| compound | symmetry | case | functional | remark | result | measured |
|---|---|---|---|---|---|---|
| MgB2C2 | I4/mcm | - | PBEsol+D3(BJ) | - | electron band mass 0.26 m₀ | - |
| monoclinic BiSBr (bismuth sulfobromide) | P2_1/m, no. 11 | biaxially strained by +1.6% in the (100) plane | rVV10 | - | calculated minimum direct energy gap 1.532 eV | BiSBr (Pnma): smallest direct gap 2.03 eV (film, photothermal deflection spectroscopy) |
| monoclinic Cs4H4S2SeTe | Cm, no. 8 | - | BLYP | - | electron band mass 0.42 m₀ | - |
| tetragonal BeS (beryllium sulfide) | P4_2/mnm, no. 136 | biaxially strained by +1.5% in the (001) plane | PET-MAD-S 1.6 (machine-learned potential) | - | E_strained − E_unstrained 3.648 meV/atom; average in-plane stress (tensile positive) 2.563 GPa | - |
| orthorhombic C4V3W | Amm2, no. 38 | cell parameters taken from WSi3C4 | GGA-PBEsol | - | frequency of the lowest Γ-point optical mode (negative values denote imaginary frequencies) 90.46 cm⁻¹ | - |
| CrB-type CaSi | Cmcm | -2% uniaxial strain along [100] | GGA-PBEsol | - | frequency of the lowest Γ-point optical mode (negative values denote imaginary frequencies) 157.3 cm⁻¹; λe-ph 0.257; electron mean free path λ (300 K) 9.125 nm | - |
| monoclinic AsBiS | C2/m, no. 12 | under 1 GPa | rVV10 | doubtful | density of states within about 0.2 eV of the Fermi energy 0.071 states/eV per atom | - |
| orthorhombic In3SbTe2 (IST) | Immm, no. 71 | under 1 GPa | GGA-PBEsol | - | mean atomic volume 28 Å3/atom | - |
| Be4Se3O | P-43m | +2% uniaxial strain along [110], other dimensions held | N12 | without LO-TO splitting | top zone-centre optical mode 661 cm⁻¹ | - |
| B2CSe | I-42d | - | SevenNet-l3i5 (machine-learned potential) | - | mean atomic volume 10 Å3/atom | - |
| orthorhombic ordered LaPtSb0.25As0.75 | Imm2, no. 44 | - | r²SCAN | - | mean atomic volume 23 Å3/atom | - |
| cubic BaHgRbSb | F-43m, no. 216 | - | PET-MAD-S 1.6+D3(BJ) (machine-learned potential) | - | compression modulus 25 GPa | - |